| Compound | Symmetry | Theory | Remark | Result | measured |
|---|---|---|---|---|---|
| Ti2W2C3(101) | C2/m, monoclinic | r2SCAN | - | surface formation energy 2.28 J m⁻² | - |
| Lu6FeBi2(0001) | P-62m, hexagonal | r2SCAN+rVV10 | - | surface formation energy 1.33 J m⁻² | - |
| AgHg2InS4 | Cm | Boltzmann equation in the hybrid HSE06 | - | proportion of lattice thermal conductivity due to interband phonon tunnelling at 300 K (Boltzmann transport, HSE06) 18.50 %; κL anisotropy (max/min) at 300 K from the HSE06 phonon BTE 1.84; min. principal κL (300 K, BTE, HSE06) 0.45 W m-1 K-1; average phonon broadening relative to mode frequency at 300 K from the BTE with the HSE06 hybrid functional 6.59 %; average lattice thermal conductivity at 300 K (HSE06) 0.60 W m-1 K-1 | - |
| beta-NaGaO2 | - | G0W0 with the Bethe-Salpeter equation (from r2SCAN) | - | computed optical energy gap from BSE on top of G0W0 5.26 eV; lowest direct exciton energy (G0W0+BSE) 5.26 eV; computed exciton binding energy included in the optical gap 0.53 eV | - |
| LaCr2Si2C | P4/mmm | r2SCAN | - | E_form -0.42 eV atom⁻¹ | - |
| Pt5Ag7 | Pm | r2SCAN+D4, for the best-conducting or the mean polarisation | above a zero of ε1 at 6.99 eV that is too damped to count | first plasmon energy Ep (best-conducting or mean polarisation) 22.76 eV | - |
| CuPtF6 | P-1 | r2SCAN | - | cell volume per atom 12.1 Å³ per atom | volume 12.28 Å³/atom (diffraction) |
| PrLuSe3 | Cmcm, orthorhombic | HSE06 | 4f levels left out | computed band gap Eg 1.13 eV | band gap 1.56 eV (powder, diffuse reflectance) |
| La3VO6 | Cmc21 | r2SCAN+U | - | bulk elastic modulus 120 GPa | - |
| Nb3Mo | Fm-3m, cubic | isotropic Eliashberg theory in r2SCAN | - | Tc (isotropic Migdal–Eliashberg) 6.4 K | Nb0.75Mo0.25 (alloy, bcc, Im-3m): superconducting temperature 3.4 K |
| beta-NaFeO2-type LiInSe2 | - | Boltzmann equation in r2SCAN | - | relative coherence contribution to the lattice thermal conductivity at 300 K (BTE, r2SCAN) 1.59 %; anisotropy factor κ_lat(max)/κ_lat(min) at T = 300 K from the BTE with the r2SCAN meta-GGA 1.26; minimum principal component of κph(300 K) from the BTE at the r²SCAN level 4.92 W m-1 K-1; mean fractional phonon linewidth at T = 300 K from r²SCAN Boltzmann transport calculations 1.31 %; average κL (r2SCAN, 300 K) 5.39 W m-1 K-1 | thermal conductivity 4.9 W/(m K) (295 K) |
| LuIrSn | P-62m | r2SCAN | - | computed band gap Eg 0.00 eV | - |